the magnesium copper oxide Mg5CuO6 [No. 12] was studied in r²SCAN, where its max. atomic spin moment ms equals 0.679 μB.
Within r2SCAN+rVV10, the silver copper bismuth fluoride AgCu2BiF8 [No. 97] is found to have a max. atomic spin moment ms of 0.762 μB.
Within rVV10, the neutral point defect Vac_Sn (site 3 of 4) in VSn4S5Se5 [No. 156] (45-atom cell) (remark: doubtful: the cells may differ in a second way, such as a distortion that only some of them made, so their differences needn't come from the stated change) is found to have a max. atomic spin moment ms of 1.448 μB.
Within BEEF-vdW, GdNbO4 [P2/c] is found to have a max. atomic spin moment ms of 6.759 μB.
The point defect Rh_Cu in 3R-YCuO2 (25% Rh) was studied in HSE06 (remark: doubtful: differences from other cells or methods may come from unequal k-meshes, smearings or other settings), where its max. atomic spin moment ms equals 1.413 μB.
Within HSE06, U2O2Te [No. 139] is found to have a max. atomic spin moment ms of 2.115 μB.
Within PBEsol, the barium rhodium bismuth oxide Ba3Rh2BiO9 [No. 164] is found to have a max. atomic spin moment ms of 0.775 μB.
The point defect Nb_Sn in strontium lanthanum tin oxide SrLa2SnO6 [No. 14] (1 in 4) was studied in r²SCAN (remark: doubtful), where its max. atomic spin moment ms equals 0.486 μB.
Within HISS, a (001) slab of europous iodide (EuI2) [No. 62] (8.2 Å film) is found to have a max. atomic spin moment ms of 6.975 μB.
Within r2SCAN+D3(BJ)-ATM, the barium iridium oxide Ba2IrO4 [No. 123] (remark: not the ground state) is found to have a max. atomic spin moment ms of 1.357 μB. In the lab, Ba2IrO4 (I4/mmm) shows an ordered moment of 0.34 μB (for Ir, muon spin rotation).
The point defect C_N in SbN2F5 [No. 71] (1 in 8) was studied in HSE06+D3 (remark: doubtful: two programs disagree under rVV10), where its max. atomic spin moment ms equals 0.536 μB.
gadolinium manganite (GdMnO3) [No. 62] was studied in HSE12 (remark: not the ground state), where its max. atomic spin moment ms equals 6.948 μB.